Calculated properties

rev-vdW-DF2 predicts that a (110) slab of IrCuAl2 [Cmme, #67] (8.6 Å film) has an E_vac − EF of 5.0 eV.

r²SCAN gives a neutral Hf-on-Fe antisite in Hf2V3Fe [R-3m] (24-atom cell) a density of states within about 0.4 eV of the Fermi energy of 1.046 states/eV per atom.

GGA-PBEsol gives Mg4NiAu2 [R-3m, #166] an elastic constant C33 of 117.6 GPa, an elastic constant C44 of 30.63 GPa, a Poisson's ratio (Voigt–Reuss–Hill average) of 0.329, a vL (polycrystal) of 4.000 km s⁻¹, a transverse acoustic velocity vT in polycrystalline form of 2.018 km s⁻¹ and a Debye temperature ΘD from the average sound velocity of 257.8 K.

GGA-PBEsol predicts that the neutral Ti vacancy (V_Ti) in BaTiN2 [P4/nmm, #129] (32-atom cell, from the pure elements) (remark: doubtful) has a formation energy of 10.1 eV.

r2SCAN+rVV10 gives SnTiO3 [P21/m, #11] a theoretical band gap of 2.2 eV. Measurements on SnTiO3 (R-3) find a band gap of 1.82 eV (powder, diffuse reflectance).

PBEsol+DMFT gives indium orthoniobate (InNbO4) [P2/c, #13] a largest long-lived d-shell local moment in the paramagnetic state of 0.056 Bohr magnetons and a maximum equal-time d-shell moment of 1.355 Bohr magnetons.

HSE predicts that Ru substituting for Fe (next to 8 Fe) in Fe2Si [P-3m1] (1 in 24) (remark: doubtful: it includes the strain energy of another functional's geometry) has a ΔE_sub of 0.0 eV.

r2SCAN+rVV10 predicts that Mg5InY8Ga2 [I4mm] (far pair) has a density of states within about 0.4 eV of the Fermi energy of 0.730 states/eV per atom.

MS0 predicts that a substitutional Br impurity at the S site (Br_S) in Ti2InS [R-3m, #166] (25% Br) has a density of states within about 0.4 eV of the Fermi energy of 0.821 states/eV per atom.

BEEF-vdW predicts that a (110) slab of Zr4AgZn [P4/mmm, #123] (9.2 Å film) (remark: doubtful: it includes the strain energy of another functional's geometry) has a γ_surf of 1.7 J/m^2.

HISS predicts that neutral antisite Ta on the Ti sublattice (Ta_Ti) in Ti2TaSi6 [C222, #21] (36-atom cell) has a density of states within about 0.4 eV of the Fermi energy of 0.208 states/eV per atom.

r²SCAN predicts that the neutral Ga vacancy (V_Ga) (site 1 of 2) in Zn2Ga3Al6 [R-3m, #166] (44-atom cell) has a density of states within about 0.4 eV of the Fermi energy of 0.334 states/eV per atom.